Computed values

cubic Zr4C3O in Pm-3m by r2SCAN -> E_form -1.54 eV atom⁻¹
monoclinic Li2CdSnS3Se in Cm by HSE06 -> crystal density 3.707 g/cm^3, avg. NN distance rNN 2.444 Å, cell parameter a 8.133 Å, b-axis lattice constant 8.065 Å, cell parameter along the c axis 7.019 Å, conventional unit-cell parameter β 125.2 degrees
hexagonal MgB2 by HISS -> calculated VBM–CBM gap 0.00 eV; vs lab value: band gap = 0 eV (a metal, no gap)
2H-WSe2 in P63/mmc, +1% uniaxial strain along [11-20] by GFN1-xTB (tight binding) -> calculated VBM–CBM gap 1.35 eV; vs lab value: WSe2 (P63/mmc): band gap = 1.2 eV (n-type)
orthorhombic PdSnIn2 in Cmmm by r2SCAN -> crystal density 7.490 g/cm^3, avg. NN distance rNN 2.663 Å, cell parameter a 5.194 Å, b-axis lattice constant 11.64 Å, cell parameter along the c axis 3.336 Å, mean distance d_avg of the 7 nearest atoms from the In site 3.128 Å
Hf6NiSb2 in P-62m by HSE06 -> calculated VBM–CBM gap 0.00 eV
orthorhombic IrGe in Pnma, in the unit cell of IrSi by rSCAN -> N(E) within ~0.2 eV of EF 0.411 states/eV per atom
trigonal CdIr2Sn2 in P-3m1 by CHGNet 0.3.0 (machine-learned potential) -> atomic volume 20.2 Å³/atom
thortveitite (Sc2Si2O7) in C2/m, -1.2% biaxial strain in the (001) plane by r2SCAN (remark: without LO-TO splitting) -> ω_max(Γ) 1178 cm⁻¹
rhombohedral CaB2HfO6 in R-3c by r²SCAN+SOC -> calculated VBM–CBM gap 5.73 eV
hexagonal BaAl5 in P6/mmm by LDA (VWN) -> N(E) within ~0.2 eV of EF 0.449 states/eV per atom
trigonal In2Al2PAs3 in P3m1 by PET-MAD-S 1.6 (machine-learned potential) -> wavenumber of the lowest-lying optical phonon at the Brillouin zone centre (negative if imaginary) 43.31 cm⁻¹
orthorhombic Rb2ZnSe2 in Ibam by AM05 -> E_form -1.00 eV atom⁻¹
Mo4ZrN4 in I4/m by TM (remark: doubtful: it includes the strain energy of another functional's geometry) -> E_form -0.57 eV atom⁻¹
ilmenite-type MgTiO3, +3% (11-20) biaxial strain by r2SCAN -> atomic volume 10.6 Å³/atom; vs lab value: unstrained MgTiO3 (R-3): volume = 10.25 Å³/atom (diffraction)
monoclinic Sr2CaSnSe4 in P2/m by r2SCAN -> atomic volume 29.0 Å³/atom
tetragonal PtIrAl2 in I-4m2 by PBEsol (remark: without LO-TO splitting) -> ω_max(Γ) 327 cm⁻¹
rhombohedral CaLaAsTe in R3m by LDA -> atomic volume 29.1 Å³/atom
tetragonal Ba3Mn2S6 in I4/mmm by PBEsol+DMFT -> max. long-lived d moment (PM state) 3.821 μ_B, instantaneous d-shell moment (maximum over sites) 3.963 μ_B
trigonal Mg3Mn3Se4Te2 in P3m1 by HSE06 (remark: not the ground state) -> wavenumber of the lowest-lying optical phonon at the Brillouin zone centre (negative if imaginary) 24.09 cm⁻¹
orthorhombic VWAl in Cmcm by PBEsol -> N(E) within ~0.2 eV of EF 0.466 states/eV per atom, Voigt–Reuss–Hill shear modulus 81.25 GPa, E_Hill 215.5 GPa, free-carrier plasma energy averaged over all directions 4.296 eV, direction-averaged ρλ 13.93 10⁻¹⁶ Ω m², Poisson's ratio (Voigt–Reuss–Hill average) 0.326
2H-SiC in P63mc by r2SCAN -> static relative permittivity 10.0; vs lab value: SiC (6H, P63mc): static permittivity = 9.6 (298 K)
trigonal PbSi4C5 in P3m1 by PET-MAD-S 1.6 (machine-learned potential) -> atomic volume 11.9 Å³/atom
rhombohedral Cu3Si2 in R-3m, shear strain of +1.12% between the [0001] and [1-100] directions by PBEsol -> wavenumber of the lowest-lying optical phonon at the Brillouin zone centre (negative if imaginary) 88.18 cm⁻¹